Computed values

r²SCAN+D4 predicts that C2H2N6O4 (P21/c) has a cell volume per atom of 10.9 A^3/atom. Experimentally, it has a volume of 11.47 Å³/atom (293 K, diffraction).
GGA-PBEsol predicts that FeCoCd (P63/mmc) has a cell volume per atom of 13.7 A^3/atom.
r2SCAN meta-GGA predicts that Rb2Al2BiAsH2 (Pm) (-1.6% uniaxial strain along [010]) has a cell volume per atom of 25.8 A^3/atom.
SevenNet-l3i5 (machine-learned potential) gives PuGa2 intermetallic (P6/mmm) (+1.5% biaxial strain in the (11-20) plane) a cell volume per atom of 21.0 A^3/atom.
LAK gives Ga1 Na1 S1 Te1 (Ima2) (at 4.5 GPa) a cell volume per atom of 23.2 A^3/atom.
rev-vdW-DF2 gives Pt2 S1 Se5 V1 (Cm) a cell volume per atom of 20.5 A^3/atom.
r2SCAN meta-GGA gives Sn3Se2Te (P2/m) a cell volume per atom of 29.0 A^3/atom.
rVV10 predicts that C6H8O4 (P-1) has a cell volume per atom of 8.8 A^3/atom. In the lab, it shows a volume of 9.30 Å³/atom (150 K, diffraction).
r2SCAN meta-GGA predicts that ordered CsK0.5Rb0.5Te3 (Cm) has a cell volume per atom of 43.7 A^3/atom.
PET-OMAD-S (machine-learned potential) predicts that Ba1 Cd1 Ge1 S4 (P21/m) has a cell volume per atom of 24.5 A^3/atom.
MACE-MPA-0 (machine-learned potential) gives lead cadmium sulfide (Pb3Cd2S5) (I4/mmm) a cell volume per atom of 24.9 A^3/atom.
r²SCAN+D3(BJ) predicts that C2N4O4S3 (C2/c) has a cell volume per atom of 14.9 A^3/atom. As measured, it has a volume of 15.61 Å³/atom (293 K, diffraction).
r²SCAN+rVV10 predicts that Re1 S2 Se2 W1 (P-6m2) has a cell volume per atom of 19.6 A^3/atom.
GGA-PBEsol gives Ti3Al intermetallic (Pm-3n) a cell volume per atom of 16.2 A^3/atom. As measured, Ti3Al (P63/mmc) has a volume of 16.72 Å³/atom (300 K, diffraction).
MACE-MPA-0 (machine-learned potential) gives MnCoFe2 (P4/mmm) a cell volume per atom of 11.5 A^3/atom.
HSE06 hybrid DFT gives LiNbO2 (P63/mmc) (-3% uniaxial strain along [1-100]) a cell volume per atom of 9.2 A^3/atom. In experiments on unstrained LiNbO2 (P63/mmc), the volume is 9.66 Å³/atom (diffraction).